{"formula": "ordered Hf0.5Zr0.5O2(010) surface", "sg": "Pc", "case": "10.1 Å thick", "xc": "HSE06@PBE", "theoretical minimum direct band gap [eV]": 5.322}
{"formula": "Ge3Si2Sn", "sg": "P3m1", "xc": "PET-OMAD-S (machine-learned potential)", "remark": "without LO-TO splitting", "highest optical phonon frequency at Γ [cm⁻¹]": 380}
{"formula": "AlGa2N3", "sg": "I-4m2", "case": "neutral Ga vacancy defect, 30-atom supercell, referenced to the pure elements", "xc": "DFT-PBE", "remark": "doubtful: it includes the strain energy of another functional's geometry", "formation enthalpy [eV]": 7.26}
{"formula": "wurtzite BN(11-20) surface", "case": "12.8 Å thick", "xc": "DFT (LDA)", "theoretical minimum direct band gap [eV]": 4.210, "measured": "BN (hexagonal (h-BN), P63/mmc): smallest direct gap 6.4 eV (film, 300 K, photocurrent spectroscopy)"}
{"formula": "Ge5Si(11-20) surface", "sg": "P3m1", "case": "slab thickness 6.0 Å, H-passivated", "xc": "DFT-HSE06", "theoretical electronic band gap [eV]": 1.97}
{"formula": "AgBaBi", "sg": "P63/mmc", "case": "neutral Ag vacancy defect, 24-atom supercell, referenced to the pure elements", "xc": "DFT-r2SCAN", "formation enthalpy [eV]": 0.41}
{"formula": "MgAl2HfO6", "sg": "Imm2", "case": "Bi substituting for Mg, 1 in 4", "xc": "DFT-PBE", "total spin moment per cell [Bohr magnetons]": 1, "maximum local spin moment [Bohr magnetons]": 0.215}
{"formula": "BC3La2", "sg": "Amm2", "xc": "DFT-PBEsol", "theoretical electronic band gap [eV]": 0.00}